Simulation summary

According to DFT-PBE, cubic perovskite KMgH3 (+1.5% equibiaxial strain in (001)) has a mean atomic volume of 13 Å³ per atom. Experimentally, unstrained KMgH3 (Pm-3m) has a volume of 13.04 Å³/atom (diffraction).
At the GFN1-xTB (tight binding) level, ordered AlP0.5As0.5 (R3m) (-1% equibiaxial strain in (0001)) shows a mean atomic volume of 21 Å³ per atom.